Simulation summary

Within MACE-MPA-0+D3(BJ) (machine-learned potential), C8H20Cu2I2N4S4 (P-1) (at 2 GPa) is found to have a mean atomic volume of 11.3 Å³ per atom. Measurements on C8H20Cu2I2N4S4 (P-1) at ambient pressure find a volume of 12.75 Å³/atom (296 K, diffraction).

tetragonal Ti3Co2Cu (P4/mmm, tetragonal) was studied in LDA (VWN), where its density of states N(E) averaged over approximately E_F ± 0.2 eV equals 1.216 states/eV per atom.

Within DFT (r2SCAN), tetragonal ordered Mg0.2Cd0.4Hg0.4Se (I-4m2, tetragonal) is found to have a heat of formation of -0.69 eV/atom.

PbMn4Se2Te3 (I-4m2) was studied in MACE-MPA-0 (machine-learned potential), where its heat of formation equals -0.27 eV/atom.

PbGeBr4 (C2/m) was studied in rVV10, where its mean atomic volume equals 32.7 Å³ per atom.

Within r2SCANh, Ag2CoSnS4 (I-4) is found to have a highest spin magnetic moment among all atomic sites of 2.379 Bohr magnetons.

Within LAK, InGaNSb (P3m1) (on the lattice of InAlNSb) is found to have a theoretical band-gap energy of 0.00 eV.

Within optB86b-vdW, trigonal Fe3Pt2Ni (P3m1, trigonal) is found to have a magnetic moment of 1.57 μB/atom.

tetragonal HfTaW2Ge2 (P4mm, tetragonal) was studied in PET-OMAD-S (machine-learned potential), where its mean atomic volume equals 16.6 Å³ per atom.

Sc8In2AlGa (Imm2) (+1.5% biaxial strain in the (100) plane) was studied in DFT (r2SCAN), where its density of states N(E) averaged over approximately E_F ± 0.4 eV equals 1.077 states/eV per atom, its E_strain equals 4.020 meV/atom and its avg. in-plane stress (+ = tension) equals 1.838 GPa.

Within HSE06+D3, Sb2Sc2Se3Te3 (R3m) (-1.5% biaxial strain in the (0001) plane, other dimensions held) is found to have a mean NN distance of 2.808 angstrom, a min. Se–1NN distance of 2.658 angstrom and a maximum distance from Se to its first-shell neighbors of 3.077 angstrom.

tetragonal Co2AgNi (P4/mmm, tetragonal) was studied in PBEsol+DMFT, where its highest long-lived on-site d-electron moment in the paramagnetic (PM) phase equals 1.470 Bohr magnetons, its largest instantaneous d-electron local moment equals 1.800 Bohr magnetons and its quasi-particle mass in units of the bare band mass equals 4.779.

monoclinic Rh2Au4In7Sn (Pm, monoclinic) was studied in DFT (r2SCAN), where its heat of formation equals -0.28 eV/atom.

hexagonal TiNi3Ge2 (P63/mmc, hexagonal) (-2.4% uniaxial strain along [0001], other dimensions held) was studied in DFT (r2SCAN), where its mean NN distance equals 2.419 angstrom, its min. Ti–1NN distance equals 2.644 angstrom and its maximum distance from Ti to its first-shell neighbors equals 2.791 angstrom.

orthorhombic VOF3 (Aem2, orthorhombic) was studied in MACE-MPA-0+D3(BJ) (machine-learned potential), where its mean atomic volume equals 13.8 Å³ per atom. Experiment gives VOF3 (P21/c) a volume of 13.02 Å³/atom (183 K, diffraction).

Within MACE-MPA-0 (machine-learned potential), hexagonal Zr3PtGa5 (P-62m, hexagonal) is found to have a frequency of the lowest Γ-point optical mode (negative values denote imaginary frequencies) of 76.95 cm^-1.